Formula; Space group; observed; Functional; Remark; E_f [eV/atom]
orthorhombic VSi2; Pnma; VSi2 (P6422): formation enthalpy -112 kJ/mol (give or take 0.021, by high-temperature calorimetry); optB88-vdW; doubtful: it includes the strain energy of another functional's geometry; -0.22
rhombohedral CuGeAsSe; R3m; -; MACE-MPA-0 (machine-learned potential); -; -0.19
tetragonal SiSSe; I-4m2; -; RPA@r2SCAN; -; -0.63
tetragonal Zn2PdY3; P4/mmm; -; AM05; doubtful: it includes the strain energy of another functional's geometry; -0.51
orthorhombic Hg2Mn2S3Te; Pmmm; -; PBEsol; not the ground state; -0.07
rhombohedral In3MgCa4; R-3m; -; rev-vdW-DF2; -; -0.44
Cr3Hf2Ta3C8; P2/m; -; BEEF-vdW; doubtful: it includes the strain energy of another functional's geometry; -0.41
monoclinic PbMg2O4; C2/m; -; HSE06; doubtful: it includes the strain energy of another functional's geometry; -1.89
rhombohedral GaRhV3Te8; R3m; -; SevenNet-0 (machine-learned potential); -; -0.38
SnSc4Te7; P-3m1; -; rev-vdW-DF2; -; -1.03
ZnSn3O4; P4mm; -; rev-vdW-DF2; -; -1.36
orthorhombic CaSr4Ba; Amm2; -; BEEF-vdW; doubtful: it includes the strain energy of another functional's geometry; 0.02
trigonal Sn3Re2Te10; P-3m1; -; HSE06; doubtful: it includes the strain energy of another functional's geometry; 0.11
AlCu7; P2/m; -; r2SCAN; doubtful: it includes the strain energy of another functional's geometry; -0.07
rhombohedral ZrSrSb2; R-3m; -; r2SCAN; -; -1.01
orthorhombic PtIrLaCa; Amm2; -; PET-OMat-S (machine-learned potential); -; -0.75
W4SeTe7; Pm; -; r2SCAN; doubtful: it includes the strain energy of another functional's geometry; -0.14
Y4Te3S4; C2/m; -; PET-OMat-S (machine-learned potential); -; -1.73
rhombohedral Be3Cd4S6Se; R3m; -; MS1; doubtful: it includes the strain energy of another functional's geometry; -0.71
tetragonal Ni3Co; I4/mmm; -; PET-OMat-S (machine-learned potential); -; 0.00
tetragonal In5CoYb; P4/mmm; -; MACE-MPA-0 (machine-learned potential); -; -0.23
cubic YLiCs2I6; Fm-3m; -; LDA; doubtful: it includes the strain energy of another functional's geometry; -1.77
Ti5Pt3; P-4m2; -; PBEsol; -; -0.83
rhombohedral In4Pd3; R-3m; -; PBEsol; -; -0.37